Calculated properties

Compound	Space group	System	Method	Remark	Result	expt.
monoclinic CoIrPt$_4$Al$_8$	C2/m	-2.4% biaxial strain in the (010) plane	DFT-r2SCAN	-	calculated band gap E$_g$ 0.00 eV	-
monoclinic Ag$_7$Zn$_3$	C2/m	-3% biaxial strain in the (001) plane, other dimensions held	DFT-HSE06	-	calculated band gap E$_g$ 0.00 eV	-
WSiC2	P63mc	-	PET-OMAD-S (machine-learned potential)	without LO-TO splitting	highest phonon wavenumber at q = 0 (without LO–TO splitting) 777 cm⁻¹	-
orthorhombic YPtNi$_3$Pd	Imma	-	DFT-HSE06	doubtful: it includes the strain energy of another functional's geometry	enthalpy of formation -0.42 eV/atom	-
monoclinic Na$_2$CoF$_2$Cl$_2$	C2/m	spins up-up-down-down	DFT-PBEsol	-	avg. NN distance r$_{NN}$ 2.174 angstrom	-
Pu	Fddd	+2.4% biaxial strain in the (010) plane	DFT-r2SCAN	without LO-TO splitting	highest phonon wavenumber at q = 0 (without LO–TO splitting) 193 cm⁻¹	-
SrCu2O2	I41/amd	-1% biaxial strain in the (100) plane	MACE-MPA-0 (machine-learned potential)	-	cell volume per atom 14.9 Å^3/atom	-
defect chalcopyrite cadmium aluminum selenide	I-4	-	DFT-PBEsol	doubtful	hole effective mass (harmonic mean over directions) 0.393 m0	-
CuTlTe2	I-42d	-	DFT-PBEsol	-	cell volume per atom 30.7 Å^3/atom	-
orthorhombic TaFeP	Pnma	-	DFT-r2SCAN	-	calculated band gap E$_g$ 0.00 eV	-
triclinic CuHgGe$_2$P$_3$As	P1	-	PET-OMat-S (machine-learned potential)	-	cell volume per atom 21.7 Å^3/atom	-
orthorhombic BT2 (BaTi$_2$O$_5$)	Pnma	+1.5% biaxial strain in the (100) plane	DFT-r2SCAN	-	cell volume per atom 13.9 Å^3/atom	unstrained BaTi2O5 (C2): volume 12.70 Å³/atom (293 K, diffraction)
hexagonal MoAl$_2$	P6$_4$22	-	DFT-PBEsol	-	cell volume per atom 15.1 Å^3/atom	-
tetragonal Rh$_4$NiAl$_5$	P4/mmm	-	DFT-HSE06	-	density of electronic states g(E) within roughly 0.2 eV on either side of the Fermi level 0.222 states/eV per atom	-
Sr2LuFeO6	Fm-3m	-2% biaxial strain in the (001) plane	DFT-HSE06	not the ground state	calculated band gap E$_g$ 1.67 eV	-
rhombohedral lithium hexafluorogermanate (Li$_2$GeF$_6$)	R3	-	DFT-r2SCAN	-	cell volume per atom 10.5 Å^3/atom	Li2GeF6 (P321): volume 10.48 Å³/atom (diffraction)
orthorhombic copper thiogallate (CuGaS$_2$)	Ima2	-	DFT-r2SCAN	-	enthalpy of formation -0.67 eV/atom	-
InGaO3	P61	-	DFT-PBEsol	-	cell volume per atom 15.8 Å^3/atom	InGaO3 (P63/mmc): volume 11.42 Å³/atom (diffraction)
rhombohedral Hg$_3$CdSe$_2$Te$_2$	R3m	on the lattice of Hg3ZnSe2Te2	DFT-HSE06	-	calculated band gap E$_g$ 0.00 eV	-
trigonal InAl$_3$SbAs$_3$	P3m1	+2% biaxial strain in the (0001) plane	DFT-PBEsol	-	cell volume per atom 26.5 Å^3/atom	-
trigonal KAg$_3$HgC$_6$N$_6$	P312	-	DFT-HSE06	-	enthalpy of formation 0.34 eV/atom	-
rhombohedral Be$_2$NiPdO$_6$	R3	-	PET-OMat-S (machine-learned potential)	-	bulk modulus K 96 GPa	-
trigonal Ca$_2$ZnO$_3$	P-3m1	-	MACE-MPA-0 (machine-learned potential)	-	cell volume per atom 12.7 Å^3/atom	-
Sc4Sb3Se	Pmm2	-	mBEEF	-	cell volume per atom 24.7 Å^3/atom	-
monoclinic BaFe$_2$As$_4$O$_{14}$	C2/c	on the lattice of BaFe2P4O14	HLE17	-	total magnetic moment per atom 0.48 Bohr magnetons per atom	-
rhombohedral BiFeO3	R3c	-2% biaxial strain in the (11-20) plane	mTASK	-	total magnetic moment per atom 0.00 Bohr magnetons per atom	BiFeO3 (perovskite): saturation moment per atom 0.01 μB (in a saturating field, 5 K, weak ferromagnetism of canted antiferromagnet, epitaxial film, SQUID magnetometry)
tetragonal YLi$_2$Sn$_2$	P4/nmm	-	PET-OMat-S (machine-learned potential)	-	enthalpy of formation -0.49 eV/atom	-
hexagonal Sr$_2$PtCu	P6$_3$/mmc	-	DFT-r2SCAN	-	cell volume per atom 32.1 Å^3/atom	-
trigonal Ba$_3$SSe$_2$	P-3m1	-	GLLB-SC	-	electron band mass 0.44 m0	-
rhombohedral LuNi$_4$Ga$_2$Al	R-3m	+1% biaxial strain in the (10-10) plane, other dimensions held	DFT-HSE06	-	calculated band gap E$_g$ 0.00 eV	-
orthorhombic TcPt$_3$O$_6$	Cmmm	-3% biaxial strain in the (010) plane	PBEsol+DMFT	-	maximum dynamically screened moment of a d shell in the paramagnetic state 0.081 μ_B; largest instantaneous d-shell moment m$_{inst}$ 1.165 μ_B; quasiparticle mass enhancement 1/Z 1.031	-
Hf2Mn3Ga	R-3m	-	DFT-PBEsol	-	density of electronic states g(E) within roughly 0.2 eV on either side of the Fermi level 0.949 states/eV per atom	-